DFT results

Q: What does DFT-PBE give for rhombohedral ordered RbBr0.5Cl0.5 (space group R-3m, #166)?
A: The ρ_calc is 2.95 g cm⁻³, the energy relative to competing phases is 3 meV/atom and the cohesive energy per atom is 2.96 eV per atom.

Task: estimate the r2SCAN+U result for monoclinic Li2CrO3 (space group C2/c, #15).
Answer: ρ_calc 3.19 g cm⁻³ and energy relative to competing phases 3 meV/atom

Task: estimate the DFT-r2SCAN result for tetragonal RbAgCdTe2 (space group I-4m2, #119).
Answer: ρ_calc 5.69 g cm⁻³, energy relative to competing phases -4 meV/atom and cohesive energy per atom 2.55 eV per atom

Measurements on TlFeS2 (C2/m) find an ordered moment of 1.85 μB (powder, for Fe, neutron diffraction).
Q: What does DFT-PBE give for monoclinic TlFeS2 (space group C2/m, #12)?
A: The maximum atomic magnetic moment μ_max is 2.50 μ_B, the saturation magnetisation μ_0M_s is 0.00 T and the E(lowest non-FM order) − E(FM) is -299 meV per magnetic atom.

Task: estimate the r2SCAN+rVV10 result for orthorhombic Mn2TaAs2F3 (space group Amm2, #38).
Answer: maximum atomic magnetic moment μ_max 3.89 μ_B, saturation magnetisation μ_0M_s 0.00 T, absolute value of the spin polarization at EF 0.0 % and E(lowest non-FM order) − E(FM) -50 meV per magnetic atom

When Ni2O3 (phase not stated) is measured, the density is 4.8 g/cm³.
Q: What does r2SCAN+U give for orthorhombic Ni2O3 (space group Pbcn, #60)?
A: The ρ_calc is 6.21 g cm⁻³ and the DOS at EF is 0.272 per eV per atom.

Q: What does r2SCAN+U give for orthorhombic Ca4MnO5 (space group Immm, #71)?
A: The ΔEf is -3.0 eV per atom.

Task: estimate the r2SCAN+U result for perovskite LaVO3 (space group Pnma, #62).
Answer: ΔEf -3.3 eV per atom

Q: What does DFT-r2SCAN give for rhombohedral Rh4Ge3Sb6Te3 (space group R3, #146)?
A: The ρ_calc is 7.56 g cm⁻³, the energy relative to competing phases is 46 meV/atom and the cohesive energy per atom is 3.84 eV per atom.

Experiment gives TiF3 (R-3c) a volume of 14.53 Å³/atom (diffraction).
Q: What does r2SCAN+U give for monoclinic TiF3 (space group Pm, #6)?
A: The average volume per atom is 11 Å3/atom.

Q: What does DFT-HSE06 give for tetragonal ordered CdSe0.5S0.5 (space group I-42d, #122)?
A: The calculated bandgap is 1.7 eV.

Task: estimate the r2SCAN+rVV10 result for hexagonal Cd3BeS4 (space group P63mc, #186).
Answer: calculated bandgap 2.1 eV